Calculated properties

WZn₁₅Sn₁₆As₂₄N₈ (space group P1, #1)
functional: r2SCAN
site magnetic moment (max.): 0.36 μB
μ_0M_s: 0.00 T
absolute DOS spin polarization at EF: 0.00 %
energy change from FM to the most stable non-FM ordering: -5 meV per magnetic atom

TiAl₃ (space group I4/mmm, #139)
functional: r2SCAN
minimum anti-site pair energy: 2.08 eV

Al₂SiTe (space group I-42d, #122), point defect Fe_Al
functional: r2SCAN, against HSE06's band edges
acceptor level position above Ev: 0.85 eV
distance of the deepest charge transition level from the closer band edge: 0.74 eV

ordered Ga₃Sn₀.₁₂₅Si₀.₈₇₅CN₃ (space group Cm, #8)
functional: r2SCANh
net spin moment: 0.00 μ_B/atom

Mn3Co4Ge (space group R-3m)
functional: r2SCAN
net spin moment: 1.63 μ_B/atom

Tl₃InS₂ (space group P31m, #157)
functional: r2SCAN+rVV10
compression modulus: 24 GPa

CuCd₂AlS₄ (space group Cm, #8)
functional: derived from HSE06, and from the study of doping limits (r2SCAN, against HSE06's band edges)
separation of the n-type and p-type Fermi-level pinning energies: 0.63 eV

FeAl (space group P4/mmm)
functional: r2SCAN
V/N: 12.8 Å3/atom
expt.: FeAl (Pm-3m): volume 12.32 Å³/atom (diffraction)

Sc5PS4 (space group Immm)
functional: r2SCAN+rVV10
remark: 99% if the elements aren't told apart
percentage area of the main crystallographic form in the equilibrium habit: 65 %

Bi2TeSe2 (space group R3m), neutral Se vacancy
functional: r2SCAN+rVV10
change in total supercell magnetisation on introducing a vacancy: 0.00 μB

zincite (ZnO), point defect Cu_Zn
functional: the study of a defect in HSE06 (with r2SCAN's lattice and size correction)
HSE06 donor ionization energy: 2.34 eV
deepest defect level from the nearest band edge (HSE06): 0.19 eV

CsAu₃Si₂ (space group Pmmn, #59), (110) slab
functional: the study of adsorption in HSE06+D4 (starting from r2SCAN's structures)
E_ads(H) from HSE06+D4: -0.45 eV

ordered Sn₀.₅Ge₀.₅O₂ (space group Cmmm, #65), neutral point defect V_O, oxygen-rich environment
functional: r2SCAN
formation enthalpy: 4.17 eV

Ga3AlN4 (space group Pm)
functional: an optimally tuned hybrid (PBE-based)
tuned SR EXX fraction: 26.4 %
position variance ⟨r²⟩ − ⟨r⟩² of the tuning Wannier function: 1.34 Å²

BaSb₂O₆ (space group P-31m, #162)
functional: r2SCAN
hole polaron level above the VBM: 2.65 eV
STH binding energy: 0.985 eV

AlPO₄ (space group I-4, #82)
functional: HSE06
calculated band gap: 7.64 eV
expt.: AlPO4 (phase not stated): optical gap 8.1 eV

Na₂Cu(C₃H₂O₃N₃)₄·6H₂O (space group P-1, #2)
functional: r2SCAN+rVV10
remark: the magnetic order is undecided
site magnetic moment (max.): 0.66 μB
μ_0M_s: 0.02 T
energy change from FM to the most stable non-FM ordering: 0.0 meV per magnetic atom

Ti3InN (space group Pm-3m), neutral N vacancy, N-rich
functional: r2SCAN
formation enthalpy: 3.99 eV

La3HfBi5 (space group P63/mcm)
functional: r2SCAN+rVV10
V/N: 30.1 Å3/atom
expt.: volume 29.77 Å³/atom (293 K, diffraction)

Mg₄NiCu (space group P6₂22, #180), compare: mixture
functional: LDA
volume in the local-density approximation: 16.36 Å3/atom
LDA formation energy: -0.144 eV per atom

Y₅Se₃ (space group Pnma, #62), (100) slab
functional: r2SCAN
surface energy per unit area: 0.71 J m⁻²

FeCo₄Ni₈ (space group C2/m, #12), (311) slab
functional: r2SCAN
work function φ: 4.96 eV

CuIn₃₁O₃₂ (space group I4mm, #107)
functional: r2SCAN
compression modulus: 88 GPa

BaCuSb (space group P6₃/mmc, #194)
functional: r2SCAN
remark: −0.40 eV on another face
H adsorption energy (r2SCAN): -0.719 eV